{"formula": "Y4AsBi3", "sg": "Cmmm", "xc": "HSE06", "calculated band gap [eV]": 0.0}
{"formula": "ordered Hf0.5Ti1.5P", "sg": "I4mm", "xc": "HSE06", "calculated band gap [eV]": 0.0}
{"formula": "In3GaS3Se3", "sg": "R3", "xc": "HSE12", "calculated band gap [eV]": 0.7}
{"formula": "RhPt2Pd", "sg": "P4/mmm", "xc": "HSE06", "calculated band gap [eV]": 0.0}
{"formula": "Ga5N2P2As", "sg": "R3m", "xc": "HSEsol", "calculated band gap [eV]": 0.0}
{"formula": "LuAgF4", "sg": "P4/mmm", "xc": "WC", "calculated band gap [eV]": 2.5}
{"formula": "KLuS2", "sg": "R-3m", "xc": "DD-r²SCANH", "calculated band gap [eV]": 4.0, "measured": "optical gap = 4.03 eV (at room temperature, by photoluminescence excitation, on Eu-doped single-crystalline platelets)"}
{"formula": "RaPbSe2", "sg": "R-3m", "xc": "DD-r²SCANH", "calculated band gap [eV]": 2.5}
{"formula": "RbNaTl2BrCl3", "sg": "Pm", "xc": "HSE06", "calculated band gap [eV]": 4.2}
{"formula": "Ti6ZnSn", "sg": "Pm-3", "xc": "r2SCAN", "calculated band gap [eV]": 0.0}
{"formula": "Sr2NbO4", "sg": "I4/mmm", "xc": "HISS", "calculated band gap [eV]": 0.0}
{"formula": "AgAlO2", "sg": "P63/mmc", "xc": "HSE06", "calculated band gap [eV]": 2.9, "measured": "AgAlO2 (Pna21): band gap = 2.83 eV"}